Calculated properties

## BST 50/50 (Imm2, No. 44)
r²SCAN results
V/N: 12.5 Å³/atom

## CsKUBr6 (F-43m, No. 216), biaxially strained by +1% in the (111) plane
GGA-PBEsol results
V/N: 36.3 Å³/atom

## HfAgCuAl (F-43m, No. 216)
HSE results
computed energy gap: 0.00 eV

## SrGa2As2 (P63/mmc, No. 194), cell parameters taken from SrGa2P2
GGA-PBEsol results
C33: 134.5 GPa
C44: 44.74 GPa
Poisson's ratio (Voigt–Reuss–Hill average): 0.281
speed of sound (longitudinal, polycrystalline): 5.010 km s⁻¹
isotropic aggregate VS: 2.766 km s⁻¹
elastic-constant Debye temperature TD: 328.0 K

## TaMoWReSe8 (Pmm2, No. 25)
LDA results
V/N: 19.3 Å³/atom

## HfZr2Pt4Bi4 (I-42m, No. 121), strained +2.25% in shear between [100] and [001]
r²SCAN results
remark: doubtful: two programs disagree under PBEsol
computed Eg (direct): 0.659 eV

## Rb2LaReN4 (I-4, No. 82)
GGA-PBEsol results
computed energy gap: 1.93 eV

## CrFe5Al4 (P4/mmm), +2.25% uniaxial strain along [001]
MN15-L results
remark: doubtful
computed energy gap: 0.00 eV

## Ag5CoSn2 (R3m, No. 160)
PET-OMat-S (machine-learned potential) results
G_Hill: 12.53 GPa
modulus of elasticity (Hill average): 35.70 GPa
C11: 119.4 GPa
C12: 71.15 GPa
C13: 51.23 GPa
C33: 128.7 GPa

## HfSn2SSe5 (P3m1)
rev-vdW-DF2 results
computed energy gap: 0.44 eV

## CsErSe2 (R-3m, No. 166)
MACE-MPA-0 (machine-learned potential) results
bulk modulus B: 35 GPa

## RhRu7 (Fm-3m, No. 225)
MACE-MPA-0 (machine-learned potential) results
enthalpy of formation: 0.11 eV atom⁻¹

## Pt3Mn4 (R3), at 5 GPa
HSE12s results
remark: not the ground state; doubtful
V/N: 15.8 Å³/atom

## strontium titanium oxide (I4/m, No. 87)
TPSS results
computed Eg (direct): 3.030 eV
expt.: SrTiO3 (Pm-3m): smallest direct gap 3.85 eV (spectroscopic ellipsometry at room temperature)

## Nb2P3 (Cmcm, No. 63)
PET-MAD-S 1.6 (machine-learned potential) results
G_Hill: 79.31 GPa
modulus of elasticity (Hill average): 201.9 GPa
Poisson's ratio (Voigt–Reuss–Hill average): 0.273
speed of sound (longitudinal, polycrystalline): 6.614 km s⁻¹
isotropic aggregate VS: 3.697 km s⁻¹
elastic-constant Debye temperature TD: 486.7 K

## ReNiSn (F-43m, No. 216)
PET-OMat-S (machine-learned potential) results
lowest zone-centre optic mode frequency (negative when imaginary): 141.2 1/cm